Simulation summary

- MgMn5S3Se3 [P3m1], -3% biaxial strain in the (10-10) plane: MACE-MPA-0 (machine-learned potential) volume per atom 24.1 Å³ per atom
- Mo2SSe3 [P3m1]: GFN1-xTB (tight binding) (remark: doubtful: it relaxed to a cell whose proportions differ from the given one's by over 8%) volume per atom 19.6 Å³ per atom
- InBSb2 [P3m1]: PET-OMat-S (machine-learned potential) volume per atom 25.8 Å³ per atom
- Pt2CuAl [P4/mmm]: PET-MAD-S 1.6 (machine-learned potential) volume per atom 13.9 Å³ per atom
- Pd3Cu3Sn2 [R3m]: PET-OMat-S (machine-learned potential) volume per atom 15.6 Å³ per atom
- B1 zirconium mononitride: revPBE volume per atom 12.3 Å³ per atom; vs expt.: volume 11.99 Å³/atom (diffraction)
- Ge [I4/mmm]: RPBE+SOC volume per atom 26.3 Å³ per atom; vs expt.: Ge (Fd-3m): volume 22.63 Å³/atom (298 K, diffraction)
- Sn3SSe2 [Immm]: PET-MAD-S 1.6 (machine-learned potential) volume per atom 26.5 Å³ per atom
- YNiC2 [Amm2]: PET-OMAD-S (machine-learned potential) volume per atom 11.9 Å³ per atom
- B2 HfRu: PBE volume per atom 17.2 Å³ per atom; vs expt.: volume 16.77 Å³/atom (diffraction)
- W2NiCuAl4 [P4/mmm]: PET-OMat-S (machine-learned potential) volume per atom 14.3 Å³ per atom
- Fe3Co4Ni2Sn3 [P-3m1]: r2SCAN volume per atom 13.3 Å³ per atom
- CdHgS2 [P-4m2]: r2SCAN volume per atom 25.8 Å³ per atom
- MgHg2O3 [Cmc21]: PBEsol volume per atom 15.4 Å³ per atom
- SiSn [P-3m1]: PBE volume per atom 27.8 Å³ per atom
- CoAl [P213]: PBEsol volume per atom 11.7 Å³ per atom